Calculated properties

| Compound | Space group | System | Theory | Computed direct band gap [eV] | measured |
|---|---|---|---|---|---|
| calcite-type AlBO3 | R-3c, rhombohedral | +1.5% (0001) biaxial strain | vdW-DF-C09 | 5.807 | - |
| YSc3GaN5 | R3m | - | LDA | 1.080 | - |
| BaPbHf2O6 | P4/mmm | - | WC | 3.621 | - |
| SiO2 | Ima2, orthorhombic | +0.8% (001) biaxial strain | GGA-PBE | 6.827 | unstrained SiO2 (P42/mnm): optical gap = 8.75 eV (single crystal, 290 K, optical absorption threshold) |